{"compound": "3R-copper gallium oxide", "system": "neutral point defect V_O", "method": "hybrid DFT (HSE06)", "net magnetic moment of the vacancy supercell relative to the pristine supercell [Bohr magnetons]": 0.00}
{"compound": "triclinic Co3Fe4P6O24", "space_group": "P-1", "method": "r2SCAN+U (on a learned potential's structures, which DFT didn't relax again where its forces were small, with any size correction from that potential's own relaxations)", "copper interstitial migration energy along the most favorable pathway [eV]": 1.451}
{"compound": "Bi5S8", "space_group": "F-43m", "method": "r2SCAN+rVV10", "remark": "the magnetic order is undecided", "maximum on-site magnetic moment [Bohr magnetons]": 0.11, "spontaneous magnetization [T]": 0.03, "spin polarization ratio at the Fermi energy (absolute value) [%]": 40}
{"compound": "rhombohedral LiTlTi4P6O24", "space_group": "R-3", "method": "hybrid DFT (HSE06)", "ΔH_f [eV/atom]": -2.62}
{"compound": "BaAu2O4", "space_group": "I41/a", "lab value": "volume 15.14 Å³/atom (diffraction)", "method": "DFT (r2SCAN)", "cell volume per atom [Å³ per atom]": 15.4}
{"compound": "tetragonal Sc-Mg-Zn compound ScMg3Zn4", "space_group": "P4/mmm", "method": "DFT (r2SCAN)", "ΔH_f [eV/atom]": -0.19}
{"compound": "cubic SmPd3Se4 (samarium palladium selenide)", "space_group": "Pm-3n", "system": "(110) slab", "method": "DFT (r2SCAN)", "ΔE_ads of undissociated CH4 at the r²SCAN level [eV]": -0.11}
{"compound": "monoclinic Sr5La6Nb4O24 (strontium lanthanum niobium oxide)", "space_group": "C2/c", "method": "hybrid DFT (HSE06)", "magnetic moment per atom [μ_B/atom]": 0.00}
{"compound": "hexagonal Sc2InN (scandium indium nitride)", "space_group": "P63/mmc", "method": "DFT (PBEsol)", "cell volume per atom [Å³ per atom]": 16.7}
{"compound": "rhombohedral Mn-Fe-Al compound Mn4Fe3Al", "space_group": "R-3m", "method": "DFT (r2SCAN)", "maximum on-site magnetic moment [Bohr magnetons]": 3.45, "spontaneous magnetization [T]": 1.46, "spin polarization ratio at the Fermi energy (absolute value) [%]": 12, "energy advantage of parallel spin alignment over the best alternative arrangement [meV per magnetic atom]": -82}
{"compound": "MgAg6Zn6", "space_group": "R-3", "system": "(4-3-11) surface", "method": "DFT (r2SCAN)", "work function [eV]": 4.24}
{"compound": "orthorhombic Pt15OsSe16 (platinum osmium selenide)", "space_group": "Fmm2", "method": "DFT (r2SCAN)", "ΔH_f [eV/atom]": -0.29}
{"compound": "hexagonal Hf5NiSb3 (hafnium nickel antimonide)", "space_group": "P63/mcm", "method": "r2SCAN+rVV10", "ΔH_f [eV/atom]": -0.61}
{"compound": "orthorhombic V-Zn compound V9Zn", "space_group": "Cmmm", "method": "DFT (r2SCAN)", "cell volume per atom [Å³ per atom]": 13.3}
{"compound": "rhombohedral LaAlH6 (lanthanum aluminum hydride)", "space_group": "R-3m", "method": "DFT (r2SCAN)", "compression modulus [GPa]": 69}
{"compound": "orthorhombic ScFeB4 (scandium iron boride)", "space_group": "Pbam", "system": "(111) slab, non-spin-polarized", "method": "DFT (r2SCAN)", "γ_surf [J/m²]": 2.90}